{"formula": "aluminium nitride (AlN)", "sg": "P6_3/mmc", "case": "started as NiAs type", "experimental value": "AlN (P63mc): volume 10.43 Å³/atom (diffraction)", "xc": "DFT (PBEsol)", "V/N [A^3/atom]": 8.6}
{"formula": "W2Mo2S7Se", "sg": "Cm", "case": "+2.4% biaxial strain in the (100) plane", "xc": "GFN1-xTB (tight binding)", "calculated minimum direct energy gap [eV]": 1.168}
{"formula": "TaVSi2", "sg": "R-3m", "xc": "r2SCAN meta-GGA", "V/N [A^3/atom]": 15.6}
{"formula": "GeSi5", "sg": "Imm2", "case": "+2.4% shear strain between [100] and [001]", "xc": "DFT (PBE)", "calculated minimum direct energy gap [eV]": 1.035}
{"formula": "TiNbGa2", "sg": "Pmmm", "case": "-2.25% biaxial strain in the (001) plane", "xc": "DFT (PBE)", "V/N [A^3/atom]": 15.8}
{"formula": "Zr4CP4", "sg": "I4/mmm", "xc": "DFT (PBEsol)", "lattice parameter along the a axis [Å]": 4.586, "lattice parameter c [Å]": 20.18, "D_calc [g/cm^3]": 3.919, "avg. NN distance rNN [Å]": 2.438, "shortest bond length from Zr to its first coordination sphere [Å]": 2.293, "distance from Zr to its farthest first-shell neighbor [Å]": 2.529}
{"formula": "molybdenum(IV) sulfide (MoS2)", "case": "nanosheet", "xc": "DFT (PBEsol)", "remark": "without LO-TO splitting", "highest-frequency Γ mode without LO–TO splitting [cm-1]": 472}
{"formula": "AlInSiGeO7", "sg": "P1", "xc": "DFT (PBE)", "remark": "doubtful", "hole effective mass mh* harmonically averaged over directions [m_e]": 4.318}
{"formula": "GaTe", "sg": "P63mc", "experimental value": "GaTe (layered, C2/m): band gap 1.8 eV (0 K)", "xc": "HSE06@PBE", "calculated E_gap [eV]": 0.55}
{"formula": "Mg2ZnO3", "sg": "P-6m2", "case": "-0.5% biaxial strain in the (0001) plane", "xc": "mBJ", "hole effective mass mh* harmonically averaged over directions [m_e]": 2.622}
{"formula": "Mg5S2Se2Te", "sg": "R3m", "xc": "PET-OMat-S (machine-learned potential)", "bulk modulus B0 [GPa]": 44}
{"formula": "RuO2", "sg": "P42/mnm", "case": "-3.6% biaxial strain in the (001) plane", "xc": "DFT (PBEsol)", "electronic density of states near the Fermi level (within about 0.2 eV) [states/eV per atom]": 0.506, "strain-induced change in total energy [meV/atom]": 40.59, "half-trace of the in-plane stress tensor (compression negative) [GPa]": -18.25}
{"formula": "Ni2Ge", "sg": "P63/mmc", "case": "at 10 GPa", "xc": "PBEsol+SOC", "remark": "doubtful: the average over energy may be far from the value at the Fermi level itself, and can even change the other way", "electronic density of states near the Fermi level (within about 0.2 eV) [states/eV per atom]": 0.594}
{"formula": "BiCrMoO6", "sg": "P4_2nm", "xc": "PBE+U", "enthalpy of formation [eV/atom]": -1.97}
{"formula": "Ta2MoC3", "sg": "I4/mmm", "case": "-3% uniaxial strain along [100], other dimensions held", "xc": "PET-OMat-S (machine-learned potential)", "strain-induced change in total energy [meV/atom]": 18.96, "axial stress under uniaxial loading (tensile positive) [GPa]": -19.20}
{"formula": "FeCoPtNi", "sg": "Pmmm", "case": "-1.6% biaxial strain in the (010) plane", "xc": "EAM (force field)", "V/N [A^3/atom]": 11.6}
{"formula": "ordered Ge0.5Sn2.5N4", "sg": "Pm", "xc": "PET-OMAD-S+D3(BJ) (machine-learned potential)", "V/N [A^3/atom]": 15.1}
{"formula": "cubic tin monotelluride", "experimental value": "longitudinal speed of sound 3005 m/s, transverse speed of sound 1838 m/s, Debye temperature 175 K (cubic NaCl, calorimetric, three-dimensional Debye fit, 50 K to room temperature)", "xc": "r2SCAN meta-GGA", "polycrystalline longitudinal sound velocity [km s⁻¹]": 3.664, "isotropic aggregate VS [km s⁻¹]": 2.202, "θD from elastic constants [K]": 227.6}
{"formula": "AuCu3-type YSn3", "sg": "Pm-3m", "xc": "DFT (PBE)", "remark": "doubtful", "electronic density of states near the Fermi level (within about 0.4 eV) [states/eV per atom]": 0.457}
{"formula": "In2GaAlO6", "sg": "P-6m2", "case": "-0.5% biaxial strain in the (0001) plane", "xc": "GW (G₀W₀@PBE)", "calculated E_gap [eV]": 3.49}
{"formula": "CaCrCl5", "sg": "C2/c", "case": "spins alternating (001) planes", "xc": "RPBE+U", "maximum local spin moment [μ_B]": 3.035}
{"formula": "Mg4Cl5F3", "sg": "P-43m", "xc": "PET-MAD-S 1.6 (machine-learned potential)", "V/N [A^3/atom]": 17.0}
{"formula": "ordered Ge0.1Si0.9", "sg": "Cm", "xc": "HSE06@PBE", "calculated minimum direct energy gap [eV]": 1.524}
{"formula": "HfWCN", "sg": "R3m", "xc": "MACE-MPA-0 (machine-learned potential)", "isotropic shear modulus μ (Hill approximation) [GPa]": 115.1, "E_VRH [GPa]": 303.8, "elastic stiffness c11 [GPa]": 435.0, "elastic stiffness c12 [GPa]": 221.9, "elastic stiffness c13 [GPa]": 206.4, "elastic stiffness c33 [GPa]": 388.4}